Computed values

DFT-r2SCAN gives CaLaCu (Cmcm, #63) a volume per atom of 31.0 Å³/atom. TPSSh predicts that KAgTe (P4/nmm) has a theoretical band gap of 1.48 eV. SevenNet-0 (machine-learned potential) predicts that Mg2Zn3S4Te (R3m, #160) has a heat of formation of -0.89 eV per atom. DFT-PBEsol gives Pd2Au (C2/c, #15) a density of electronic states g(E) within roughly 0.2 eV on either side of the Fermi level of 1.702 states/eV per atom, a Drude plasma energy ħω_p averaged over directions of 4.740 eV, a bulk resistivity × MFP, directional mean of 7.213 10⁻¹⁶ Ω m² and a relative total energy (I4/mmm phase taken as zero) of 26.83 meV atom⁻¹. DFT-HSE06 gives CuNb2Sb3 (P-4m2, #115) ([001] axis strained uniaxially by -0.75%) (remark: without LO-TO splitting) a maximum zone-center phonon frequency (no LO-TO splitting) of 235 1/cm. DFT-PBEsol gives BaAl2O4 (P6_322, #182) ([1-100] axis strained uniaxially by +0.75%) a lowest zone-center optical phonon frequency (negative if imaginary) of 31.53 1/cm. DFT-r2SCAN predicts that Ba2MgCd3Ge4 (C222, #21) has a heat of formation of -0.46 eV per atom. PBEsol on HSE06 bands+SOC predicts that wurtzite BP ([11-20] axis strained uniaxially by -0.8%) has a longitudinal hole mobility μh (along the stress, T = 300 K) of 4934 cm2/V·s. In the lab, unstrained BP (sphalerite, low-temperature, F-43m) shows a hole mobility of 70 cm²/(V s) (298 K). PET-MAD-S 1.6 (machine-learned potential) predicts that HfPd2Zn (P6_3/mmc, #194) has a Voigt–Reuss–Hill shear modulus of 52.37 GPa, a Young's modulus (Voigt–Reuss–Hill average) of 140.8 GPa, an elastic stiffness c11 of 233.6 GPa, an elastic stiffness c12 of 122.4 GPa, an elastic stiffness c13 of 97.21 GPa and an elastic stiffness c33 of 254.5 GPa. TM predicts that V3S2Se4 (P-3m1, #164) has a total magnetic moment per atom of 0.31 μB per atom. DFT-HSE06 predicts that Ti2GaN (R-3m) has a lowest zone-center optical phonon frequency (negative if imaginary) of 132.9 1/cm. DFT-r2SCAN predicts that MgHfIrZn (F-43m, #216) (at the lattice parameters of MgTiIrZn) has a resistivity ρ at 300 K of 24.5 μΩ cm. DD-PBE0 predicts that B4 ZnO has a theoretical band gap of 2.42 eV. As measured, it has a band gap of 3.2 eV (wurtzite). optB86b-vdW gives SrAg3Ga2 (P6/mmm, #191) a volume per atom of 20.8 Å³/atom. AM05 gives hexagonal InN (-2.4% axial strain along [11-20] at fixed cross-section) an E_strained − E_unstrained of 5.957 meV atom⁻¹ and a σ_uniaxial (tensile > 0) of -5.160 GPa. WC gives tetragonal scheelite BiVO4 (I4_1/a, #88) ((001) plane strained biaxially by -1%) a theoretical band gap of 2.05 eV. DFT-HSE06 predicts that TiCuAl2 (I-4m2, #119) has a volume per atom of 14.9 Å³/atom. DFT (LDA) gives Mo2Cu (I4/mmm, #139) (at the lattice parameters of Mo2Al) a density of electronic states g(E) within roughly 0.2 eV on either side of the Fermi level of 1.017 states/eV per atom and an avg. Fermi velocity vF of 3.082 10⁵ m/s. DFT-r2SCAN gives LuNbO4 (Cmc2_1, #36) a static relative permittivity of 29.9. When LuNbO4 (C2/c) is measured, the static permittivity is 17.4 (ceramic, microwave frequency (GHz)). DFT-PBEsol gives Pd2LiSn (Fm-3m, #225) a density of electronic states g(E) within roughly 0.2 eV on either side of the Fermi level of 0.397 states/eV per atom and an avg. Fermi velocity vF of 8.690 10⁵ m/s. rev-vdW-DF2 gives BaSr3H4N4 (Imm2, #44) a volume per atom of 16.1 Å³/atom. SevenNet-l3i5 (machine-learned potential) predicts that Cs2Fe4Se3S (Amm2, #38) has a volume per atom of 21.2 Å³/atom. r2SCAN+D3(BJ) gives PoSe2 (P-1, #2) a theoretical band gap of 0.75 eV. HISS gives TaNbFe (Imma) (remark: without LO-TO splitting) a maximum zone-center phonon frequency (no LO-TO splitting) of 366 1/cm. DFT (LDA) predicts that CaPtP (P6_3/mmc, #194) has a density of electronic states g(E) within roughly 0.2 eV on either side of the Fermi level of 0.502 states/eV per atom. LDA+SOC predicts that beta-HgS ((001) plane strained biaxially by +1%) (remark: without LO-TO splitting) has a maximum zone-center phonon frequency (no LO-TO splitting) of 184 1/cm. Experimentally, HgS (F-43m) has a highest zone-centre phonon of 177 cm⁻¹ (film, optical spectra). DFT-PBEsol gives Ca3ZnO4 (Cmmm) a heat of formation of -2.57 eV per atom. DFT-PBEsol gives CsLiOsO4 (I-4, #82) (remark: doubtful) a static relative permittivity of 5.6. DFT (LDA) predicts that Ba2ScHfO6 (Fm-3m, #225) has a lowest zone-center optical phonon frequency (negative if imaginary) of 57.44 1/cm. DFT (LDA) predicts that Pb3CdS2Se2 (R3m) has a heat of formation of -0.65 eV per atom. DFT-r2SCAN gives CdHg3Zn4Te8 (P3m1) a volume per atom of 31.9 Å³/atom. SOGGA11 predicts that WRu2Cu (Pmmm, #47) has a volume per atom of 14.1 Å³/atom.